Simulation summary

SrTaO2N (strontium tantalum oxynitride) (Pc) / DFT-HSE06 / computed least direct gap: 2.66 eV / computed band gap with spin-orbit coupling: 2.61 eV / computed least direct gap with spin-orbit coupling: 2.61 eV [measured: SrTaO2N (alloy, I4/mcm): band gap = 2.2 eV; SrTaO2N (tetragonal perovskite, I4/mcm): band gap = 2.1 eV (powder, diffuse reflectance)]